| Crystal | Space group | Case | experiment | Theory | Remark | Average volume per atom [Å³ per atom] |
|---|---|---|---|---|---|---|
| CdHg$_{2}$STe$_{2}$ | P3m1, #156 | - | - | r²SCAN | - | 32.2 |
| Mg2ZnO3 | I4/mmm | +1.6% biaxial strain in the (001) plane | - | GGA-PBEsol | - | 9.7 |
| Ba$_{4}$O$_{6}$Zr | R-3c, #167 | - | - | GGA-PBEsol | - | 18.0 |
| C$_{2}$TaTi | P-6m2, #187 | - | - | PET-OMat-S (machine-learned potential) | - | 12.7 |
| FMnSbSr | P4/nmm, #129 | +1.5% biaxial strain in the (001) plane | - | GGA-PBEsol | - | 21.0 |
| AlO$_{3}$Y | P3m1, #156 | +2% biaxial strain in the (0001) plane | unstrained AlO3Y (P63/mmc): volume 12.34 Å³/atom (diffraction) | GGA-PBEsol | - | 11.9 |
| AlAsInP | P3m1, #156 | - | - | MACE-MPA-0 (machine-learned potential) | - | 24.8 |
| bcc cobalt | - | - | Co (Fm-3m): volume 11.17 Å³/atom (diffraction) | LDA | - | 10.2 |
| CuNa$_{2}$O$_{2}$ | Immm, #71 | - | - | GGA-PBEsol | doubtful: the run may have ended in a false, metastable or unconverged electronic or spin state | 13.1 |
| hexagonal LiZnSb | P63mc | at 3 GPa | - | r²SCAN+rVV10 | - | 19.0 |
| C$_{3}$Ge$_{2}$Pb$_{5}$ | P3m1, #156 | - | - | rev-vdW-DF2 | - | 24.6 |
| IrO2 | P42/mnm | -2.25% biaxial strain in the (001) plane | unstrained IrO2 (P42/mnm): volume 10.68 Å³/atom (diffraction) | LDA | - | 9.9 |
| Ta4Co7Ni | C2/m | - | - | revPBE | doubtful | 13.0 |
| Al$_{2}$AsP | P-4m2, #115 | -1.5% uniaxial strain along [110] | - | r²SCAN | - | 21.6 |
| ferroelectric LiNbO3 | R3c | +1.6% uniaxial strain along [0001] | unstrained LiNbO3 (R3c): volume 10.62 Å³/atom (293 K, diffraction) | GGA-PBEsol | - | 10.6 |
| Al$_{3}$As$_{8}$B$_{5}$ | Pm, #6 | - | - | PBE+D3(BJ) | - | 17.1 |